Ga3AlB2N6 (space group Cm, no. 8) / PET-MAD-S 1.6 (machine-learned potential) / enthalpy of formation -0.78 eV atom⁻¹
ZrHf2N4 (space group R3m, no. 160) / PET-OMAD-S (machine-learned potential) / polycrystalline shear modulus in the Voigt-Reuss-Hill approximation 122.0 GPa / Young's modulus (Voigt–Reuss–Hill average) 307.3 GPa / elastic stiffness constant C11 396.5 GPa / elastic stiffness constant C12 133.8 GPa / elastic stiffness constant C13 109.2 GPa / elastic stiffness constant C33 415.5 GPa
Ge2Bi2Te5 (space group Cm), -2% biaxial strain in the (010) plane / DFT (PBEsol) / strain energy Es 7.312 meV/atom / average of the two in-plane principal stresses (tension taken as positive) -1.935 GPa
K3NaTe2O6 (space group P-3, no. 147), -3.6% biaxial strain in the (0001) plane, other dimensions held / r2SCAN+D4 / hole effective mass (harmonic mean over directions) 2.118 m₀ / strain energy Es 16.61 meV/atom / average of the two in-plane principal stresses (tension taken as positive) -4.064 GPa
LuTaO4 (space group P-4m2) / DFT (PBEsol) / a-axis lattice constant 3.538 Å / c-axis length 5.297 Å / calculated density 10.51 g cm⁻³ / average nearest-neighbor distance ⟨dNN⟩ 2.073 Å / minimum first-shell coordination distance d_min of Ta 2.008 Å / longest Ta–X distance (X = first-shell neighbor) 2.008 Å [lab value: LuTaO4 (phase not stated): density 9.75 g/cm³]
Al5N2Sb2As (space group C2, no. 5), on the lattice of Ga5N2Sb2As / DFT (PBEsol) / theoretical band gap 0.16 eV
ZrSnSe4 (space group P-3m1) / r2SCAN+D3(BJ) / theoretical Eg^dir 1.290 eV
Li2AsBiO6 (space group R3, no. 146) / DFT (PBEsol) / calculated density 5.950 g cm⁻³ / average nearest-neighbor distance ⟨dNN⟩ 1.922 Å / a-axis lattice constant 5.181 Å / c-axis length 14.18 Å / As-site bond length averaged over the 6 nearest neighbours 1.863 Å
GdIr3 (space group R-3m) / DFT (PBEsol) / calculated density 17.51 g cm⁻³ / average nearest-neighbor distance ⟨dNN⟩ 2.721 Å / a-axis lattice constant 5.265 Å / c-axis length 26.09 Å / average Gd-site bond length (first coordination sphere) 3.241 Å
Al5P3Sb2 (space group R3m, no. 160) / PET-MAD-S 1.6+D3(BJ) (machine-learned potential) / lowest zone-centre optic mode frequency (negative when imaginary) 43.00 cm-1
rutile titania (space group P42/mnm, no. 136), -3% biaxial strain in the (110) plane / Buckingham (force field) / V/N 9.6 A^3/atom [lab value: unstrained TiO2 (P42/mnm): volume 10.39 Å³/atom (diffraction)]
MnRu3B2C2 (space group P-6m2) / DFT (PBE) (remark: doubtful) / degree of spin polarisation around EF -28.46 % / largest atomic spin magnetic moment 1.026 μB
ZnCd3Te4 (space group P-43m, no. 215), -3.6% uniaxial strain along [110] / DFT (PBE) / lowest zone-centre optic mode frequency (negative when imaginary) -57.65 cm-1
HfZr3O8 (space group Amm2, no. 38), +3% biaxial strain in the (001) plane, other dimensions held / PET-MAD-S 1.6 (machine-learned potential) / strain energy Es 35.49 meV/atom / average of the two in-plane principal stresses (tension taken as positive) 15.84 GPa
TaMo3 (space group P2/m) / SCAN / DOS near EF (about ±0.2 eV) 0.408 states/eV per atom / Fermi velocity averaged over the Fermi surface 7.634 10⁵ m/s
LiAg5Sn2 (space group Pm, no. 6) / DFT (PBEsol) / a-axis lattice constant 5.106 Å / unit-cell parameter b 4.717 Å / c-axis length 5.870 Å / calculated density 9.206 g cm⁻³ / average nearest-neighbor distance ⟨dNN⟩ 2.877 Å / lattice angle β of the conventional cell 90.50 °
Nb2W2S5Se3 (space group P3m1) / PBE+D3(BJ) (remark: doubtful) / DOS near EF (about ±0.4 eV) 0.371 states/eV per atom
RbH2PO3Te (space group Cm, no. 8) / DFT (PBEsol) / Rb-site bond length averaged over the 4 nearest neighbours 3.057 Å
pyrochlore AgTaO3 (space group Fd-3m) / r2SCAN+D3(BJ) / hole effective mass (harmonic mean over directions) 1.135 m₀
La4TiV2O12 (space group P1) / PBE+U / enthalpy of formation -3.45 eV atom⁻¹
RuNiAl3 (space group I4mm, no. 107), at 7.5 GPa / DFT (PBE) / theoretical band gap 0.00 eV
MnGeO4 (space group Cmmm, no. 65), +2% biaxial strain in the (001) plane, other dimensions held / DFT (PBE) (remark: doubtful: the gap is so narrow that the bands may be inverted) / electron effective mass m* 0.40 m₀
HfTi3O8 (space group P2/m, no. 10), +2.4% biaxial strain in the (001) plane / RPBE / theoretical band gap 1.88 eV
SrYCo4C4 (space group F222, no. 22), on the lattice of SrYIr4C4 / DFT (PBEsol) (remark: doubtful) / average nearest-neighbor distance ⟨dNN⟩ 2.223 Å
Eu2NiP3 (space group Pnma, no. 62) / PBE+U / enthalpy of formation -0.82 eV atom⁻¹
TiCrAlC (space group P-3m1, no. 164), -2% biaxial strain in the (0001) plane / WC / V/N 11.9 A^3/atom
NaHg3O2 (space group Pmma, no. 51) / PBE+D3(BJ) / V/N 19.6 A^3/atom
TaNbAsP (space group Cm), -2.25% biaxial strain in the (010) plane / DFT (PBE) / theoretical band gap 0.00 eV
TaNbC2 (space group Cm, no. 8), on the lattice of TaNbN2 / PW91 / DOS near EF (about ±0.4 eV) 0.315 states/eV per atom
CdI2-type tin(IV) selenide / PBE+D3(BJ) / enthalpy of formation -0.37 eV atom⁻¹ [lab value: formation enthalpy -124.7 kJ/mol (298 K)]
Rb2K2V2O5 (space group P21/c, no. 14) / r2SCAN meta-GGA / net spin moment 0.00 Bohr magnetons per atom
Na2SO (space group P31m, no. 157) / B3LYP / theoretical Eg^dir 3.289 eV